Computed values

intermetallic Ca4CuGa3 (space group Pmm2) | r2SCAN+rVV10 | calculated bandgap: 0.00 eV
Hg2O7Ru2 pyrochlore | r2SCAN+rVV10 | average volume per atom: 12.0 Å3/atom [experiment: volume = 12.06 Å³/atom (293 K, diffraction)]
As32Be15Si16Ti (space group I-4) | DFT (r2SCAN) | bulk modulus B0: 82 GPa
BiIn3Te4 (space group I4/mmm) | r2SCAN+rVV10 | shear modulus μ: 14 GPa | elastic modulus (E): 39 GPa
intermetallic Zr4Cu3(110) (space group I4/mmm) | DFT (r2SCAN) | surface energy: 1.76 J/m²
orthorhombic SRO(101) | DFT (r2SCAN) | surface energy: 1.33 J/m²
CrFO (space group Pmmn) | r2SCAN+rVV10 | interlayer sliding barrier: 14.12 meV Å⁻² | interlayer slip barrier (harder-to-shear interface if there are two): 14.12 meV Å⁻²
iron cadmium arsenide (FeCd11As24) (space group C222), (021) surface | r2SCAN+rVV10 (remark: may be polar) | surface energy: 0.82 J/m²
CsCl-type InPd(211) | DFT (r2SCAN) | surface energy: 0.99 J/m²
AsGe2Pd8(201) (space group C2/m) | RPBE | O adsorption energy (RPBE): 1.41 eV | C adsorption energy (RPBE): 3.44 eV | DFT-RPBE ΔΔE_ads(C − O): 2.026 eV
AsBiSe2Te (space group R3m), neutral As vacancy | r2SCAN+rVV10 | total magnetic moment difference (cell with one vacancy minus perfect cell): 0.00 μB
lutetium nitride (Lu6N5) (space group C2/m), (10-1) surface | DFT (r2SCAN) | surface energy: 1.30 J/m²
Ce3S2Si(103) (space group Immm) | r2SCAN+rVV10 | surface energy: 0.85 J/m²
CuInTe2 (copper indium telluride) (space group I-42d) | hybrid DFT (HSE06) | calculated lowest direct bandgap: 1.03 eV | calculated E_gap with SO coupling: 0.78 eV | ρ_calc: 5.89 g/cm^3 | signed distance to the hull of all other phases (positive above): -65 meV/atom [experiment: band gap = 0.95 eV, band gap = 0.95 eV (chalcopyrite, 298 K), density = 6.1 g/cm³ (chalcopyrite)]
HKNO2P (space group R-3) | hybrid DFT (HSE06) | calculated lowest direct bandgap: 7.18 eV
cadmium beryllium rhodium oxide (Cd16Be7RhO24) (space group P1), (110) surface | DFT (r2SCAN) | surface energy: 1.06 J/m²
huntite-type lanthanum iron borate(01-12), u: Fe 0.5 | r2SCAN+U with 0.5 eV on Fe | energy of adsorption of OH: 0.74 eV
La4AgO7 (space group P-1), (10-3) surface | DFT (r2SCAN) | surface energy: 0.79 J/m²
scandium palladium selenide (ScPd5Se) (space group P4/mmm) | DFT (r2SCAN) | magnetic moment: 0.00 Bohr magnetons per atom
magnesium indium selenide (Mg3In2Se6) (space group R-3m) | r2SCAN+rVV10 | calculated bandgap: 1.19 eV
TiTa6Re5 (space group P4/mmm) | r2SCAN+rVV10 | ρ_calc: 17.70 g/cm^3 | signed distance to the hull of all other phases (positive above): -1 meV/atom | cohesive energy (E_coh): 8.38 eV per atom | density of states at the Fermi energy: 0.29 per eV per atom
AgGaTe2 (silver gallium telluride) (space group P-4m2), (100) surface | r2SCAN+rVV10 (remark: perhaps lowered by a distortion) | surface energy: 0.47 J/m²
NaAgTe (space group Pnma), (101) surface | r2SCAN+rVV10 | surface energy: 0.44 J/m²
Cu3VSe3S (space group R3m) | DFT (r2SCAN) | magnetic moment: 0.00 Bohr magnetons per atom
B2K2O10Sc2Te (space group P21/c) | DFT (r2SCAN) | average volume per atom: 11.6 Å3/atom
N5OTi5Zr (space group Cm), no spin | DFT (r2SCAN) | average volume per atom: 10.0 Å3/atom
lithium lead sulfide (Li2Pb2S3) (space group R-3m) | HSE06+D3 | calculated bandgap: 1.54 eV
AuIn3 (space group P42/n), (120) surface | DFT (r2SCAN) | surface energy: 0.46 J/m²
sillenite AlBi12O20 | DFT (r2SCAN) | magnetic moment: 0.00 Bohr magnetons per atom
AsNaS2 (space group P21/c) | hybrid DFT (HSE06) | calculated lowest direct bandgap: 2.14 eV [experiment: band gap = 2.23 eV]
calcium titanium molybdenum nitride (Ca32Ti7MoN32) (space group P1) | DFT (PBEsol) | formation enthalpy: -1.22 eV per atom
titanium tin oxide (Ti2Sn3O10) (space group P42/mnm) | DFT (r2SCAN) | magnetic moment: 0.00 Bohr magnetons per atom